| formula | symmetry | system | method | remark | result | observed |
|---|---|---|---|---|---|---|
| CdZnSi2O6 | R3 | +1% uniaxial strain along [1-100] | PBEsol | - | mean electron effective mass 0.32 electron masses | - |
| PbSnSSe | Pmm2 | -1.5% biaxial strain in the (001) plane | LDA | - | lowest optical phonon at the zone centre (negative if imaginary) 47.96 cm⁻¹ | - |
| KAg2AuO2 | Imm2 | - | PBE | - | formation energy -0.2 eV per atom | - |
| InAuSb2 | P3m1 | - | PBEsol | - | density of states within about 0.2 eV of the Fermi level 0.535 states/eV per atom; mean Fermi velocity 6.476 10⁵ m/s | - |
| rock salt NaBr | - | +3% uniaxial strain along [001], other dimensions held | PBE | - | mean distance to the nearest neighbour 3.011 Å; shortest distance from Na to its first shell of neighbours 3.011 Å; longest distance from Na to its first shell of neighbours 3.101 Å | - |
| Zr2S3Se | P3m1 | - | LDA | doubtful: the gap is so narrow that the bands may be inverted | hole mass (harmonic mean over directions) 0.268 m_e | - |
| Co3NiCu3Zn | P-6m2 | at 8 GPa | r2SCAN | - | density of states within about 0.2 eV of the Fermi level 0.633 states/eV per atom; spin polarisation near the Fermi level -49.90 %; largest spin moment on one atom 1.750 μB | - |
| Ta2O5 | Pmmn | - | PBE | - | volume 14 Å³ per atom | Ta2O5 (Pmmm): volume 12.73 Å³/atom (diffraction) |
| Cu2InGaO4 | P-3m1 | - | PBE | - | bulk modulus 130 GPa | - |
| NbNO | C2/m | - | PBEsol | - | formation energy -1.8 eV per atom | - |
| HfTa4W2C7 | R3m | -0.75% biaxial strain in the (0001) plane | r2SCAN | - | density of states within about 0.4 eV of the Fermi level 0.319 states/eV per atom; energy relative to the unstrained cell 2.302 meV/atom; mean in-plane stress, positive in tension -4.425 GPa | - |
| CoAg | R-3m | +2.25% uniaxial strain along [0001] | PBEsol | - | mean transverse strain -0.468 % | - |
| In2AlP3 | I-4m2 | - | PET-OMat-S (machine-learned potential) | - | bulk modulus 66 GPa | - |
| PtS2 | P-3m1 | - | PBE+D3(BJ) | - | volume 17 Å³ per atom | volume 18.26 Å³/atom (diffraction) |
| PtCuAl | F-43m | - | LDA | - | formation energy -0.3 eV per atom | - |
| GaAlN2 | R3m | - | PBE0@PBE | - | theoretical smallest direct gap 4.432 eV | - |